SnIrTa (P42/mmc) by r2SCAN -> shear modulus G 85 GPa, Young's modulus 223 GPa
Zn3Ta2O8 (C2/c) by r2SCAN -> optical dielectric constant calculated with r2SCAN 4.15
Ta5Hf2Ge2C6 (P-3m1) by r2SCAN+rVV10 -> cell volume per atom 12.6 A^3/atom
Al2CuO4 (I41/amd) by r2SCAN+U -> magnetic moment per atom 0.00 μB/atom
BeCu2SiTe4 (Pc), (210) slab by r2SCAN+rVV10 (remark: may be polar) -> surface energy γ 0.54 J m⁻²
In2SiO5 (P21/c) by r2SCAN -> magnetic moment per atom 0.00 μB/atom
Cs3Sb4 (Cmcm) by r2SCAN -> bulk modulus B 11 GPa
PbSnP2O8 (P21/c) by r2SCAN+rVV10 -> formation energy from the elements -2.23 eV/atom
V5S4 (I4/m) by r2SCAN -> cell volume per atom 14.8 A^3/atom [experimental value: volume = 14.47 Å³/atom (diffraction)]
Cd6(OH)S5Cl (P21/m) by HSE06+D3 -> cell volume per atom 22.1 A^3/atom
BiW3Ta26 (P4/mmm) by r2SCAN+rVV10 -> density 16.93 g/cc, E_coh per atom 8.12 eV/atom, electronic density of states at the Fermi level N(E_F) 1.02 per eV per atom
Sc2Y3Ge3 (P63/mcm) by r2SCAN -> shear modulus G 61 GPa, Young's modulus 146 GPa
GaLi2 (P6/mmm) by r2SCAN -> cell volume per atom 15.0 A^3/atom [experimental value: GaLi2 (Cmcm): volume = 15.83 Å³/atom (diffraction)]
ZnTa3N (Cmcm) by r2SCAN -> formation energy from the elements -0.62 eV/atom
Hg2Pd5Pa (P4/mmm) by r2SCAN -> formation energy from the elements -0.51 eV/atom
LaBO3 (Pnma), (101) slab, against: GaN by r2SCAN -> ionisation energy I at the semilocal level 5.86 eV, semilocal electron affinity χ = E_vac − E_C 0.61 eV
TeO3 (R-3c), (11-20) slab by HSE06, as a correction to r2SCAN+rVV10 -> E_vac − E_VBM (HSE06) 11.32 eV, HSE06 electron affinity 8.24 eV
RuGa15ON15 (Cm) by r2SCAN -> cell volume per atom 11.6 A^3/atom
Cd2PCl (I-42d) by HSE06 -> calculated band gap 1.95 eV
MnNiMgO4 (Imma) by r2SCAN+U -> magnetic moment per atom 0.14 μB/atom
Mo2Ge2C (P63/mmc) by r2SCAN -> density 7.90 g/cc, E_coh per atom 5.33 eV/atom, electronic density of states at the Fermi level N(E_F) 0.427 per eV per atom
La2AlRuO6 (P21/c), (010) surface by r2SCAN -> workfunction 4.33 eV
TiSb2 (Pnnm), (100) surface by r2SCAN+rVV10 -> surface energy γ 0.97 J m⁻²
HfW2O8 (C2/c) by r2SCAN -> elongation of the Wulff polyhedron 1.84, flatness of the minimum-surface-energy crystal shape 1.14, fractional area of the dominant set of symmetry-equivalent faces on the Wulff polyhedron 48 %, surface energy weighted by Wulff facet area fractions 0.59 J m⁻², ΔE_f (5 nm particle) -2.628 eV/atom, sphericity of the equilibrium crystal shape 0.87
Ac2MgHfTe6 (P21/c), (001) surface by r2SCAN+rVV10 -> surface energy γ 0.53 J m⁻²
SnCdAg2Se4 (Pm), (001) slab by r2SCAN+rVV10 -> surface energy γ 0.31 J m⁻²
Ca3Pd15Bi2 (P-6m2), interstitial H by r2SCAN -> H binding energy (one added atom) 0.83 eV, change in cell volume induced by one extra hydrogen atom 3.3 Å^3, change in total magnetization of the cell upon insertion of one H atom 0.00 μ_B
ordered Rb0.5Na1.5O (R-3m) by r2SCAN+rVV10 -> area-normalized exfoliation energy 10.4 meV Å⁻²
AlCaNaAs2 (Cmc21) by r2SCAN+rVV10 -> density 3.30 g/cc, E_coh per atom 3.55 eV/atom
Ti4Al2N3 (P-3m1) by r2SCAN -> formation energy from the elements -1.43 eV/atom
AgPbZn2As3O12 (C2/c), (110) slab by r2SCAN -> IP 7.29 eV
Al3Ir2Co (P4/mmm) by r2SCAN -> cell volume per atom 12.8 A^3/atom